Simulation summary

C4H4O2 in P21, (001)-plane biaxial strain: +2% by r2SCAN+D3(BJ) => V/N 10.0 Å3/atom [measured: unstrained C4H4O2 (P21): volume 10.67 Å³/atom (226 K, diffraction)]
Cd2HgS3 in Cc by r2SCAN meta-GGA => V/N 25.7 Å3/atom
Cd2Hg3ZnS6 in Cm by Stillinger-Weber (force field) => V/N 24.1 Å3/atom
Ca2Al3Ga5 in Amm2, (010)-plane biaxial strain: +3% by PET-OMat-S (machine-learned potential) => V/N 21.9 Å3/atom
Ba2SrCu3In9 in Fmm2 by PET-MAD-S 1.6 (machine-learned potential) => V/N 25.8 Å3/atom
KNaCdSnS4 in I-4, I-4 configuration, 33% heteroatomic pairs by DFT (PBEsol) => V/N 26.5 Å3/atom
CaPd5AlGa in Cmcm by DFT (PBEsol) => V/N 15.5 Å3/atom
MgZnGeSiAs4 in I-4, -1.2% strain applied along the [110] axis by DFT (PBEsol) => V/N 22.9 Å3/atom
Ti2NbCoSi4 in Pmmm by r2SCAN meta-GGA => V/N 13.9 Å3/atom
Ga7AlS8 in P3m1, (0001)-plane biaxial strain: +1% by rVV10 => V/N 22.7 Å3/atom
C6H6N4O2 in P-1, (001)-plane biaxial strain: -1.5% by rVV10 => V/N 9.0 Å3/atom [measured: unstrained C6H6N4O2 (P-1): volume 9.31 Å³/atom (153 K, diffraction)]
Au3Ge in Pmmn by DFT (PBEsol) => V/N 17.2 Å3/atom
NiCu3Al3 in R3m by r2SCAN meta-GGA => V/N 12.9 Å3/atom
MgVPO6 in Cm by LDA+U => V/N 11.0 Å3/atom
Pt2ZnSi2 in P-3m1, P = 8 GPa by vdW-DF3-opt2 => V/N 15.1 Å3/atom
NaCdI3 in R-3, (0001)-plane biaxial strain: +2% by HSE06 hybrid DFT => V/N 38.0 Å3/atom
Sc4GeTe3 in Pm-3m by GAM => V/N 25.0 Å3/atom
LuHOSe in P21/m by SevenNet-0 (machine-learned potential) => V/N 15.9 Å3/atom
L10 TiRh by DFT (PBEsol) => V/N 14.4 Å3/atom [measured: volume 14.60 Å³/atom (diffraction)]
LiAcFeH6 in P3m1 by DFT (PBEsol) => V/N 9.6 Å3/atom
sodium titanium disulfide in P-3m1, P = 10 GPa by DFT (PBEsol) => V/N 15.7 Å3/atom [measured: NaTiS2 (R-3m) at ambient pressure: volume 17.87 Å³/atom (diffraction)]
MnFePdNi5 in Amm2 by HSE06 hybrid DFT => V/N 12.0 Å3/atom
Ga5NPAs3 in Cm, P = 6 GPa by r2SCAN meta-GGA => V/N 18.4 Å3/atom
Ga3Se2S in P3m1, P = 3 GPa by r2SCAN+D3(BJ) => V/N 21.8 Å3/atom
C3H6MoN2O6 in P21/m, at 3 GPa by r2SCAN+rVV10 => V/N 9.3 Å3/atom [measured: C3H6MoN2O6 (P21/m) at ambient pressure: volume 10.82 Å³/atom (173 K, diffraction)]
MgRh6Pt in C2/m by r2SCAN meta-GGA => V/N 14.2 Å3/atom
MgGe2 in R-3m by MS-B86bl => V/N 21.0 Å3/atom
In2Ge3S3Te3 in R3m by r2SCAN+rVV10 => V/N 25.1 Å3/atom
Cu2SrSnSe4 in I-42m by PET-MAD-S 1.6 (machine-learned potential) => V/N 25.4 Å3/atom
Cs2ReF6 in P-3m1, -0.75% biaxial strain in the (0001) plane by DFT (PBEsol) => V/N 18.5 Å3/atom
Y2SSe2 in C2/m by PET-MAD-S 1.6 (machine-learned potential) => V/N 27.7 Å3/atom
NaCuS in P63/mmc by DFT (PBEsol) => V/N 17.6 Å3/atom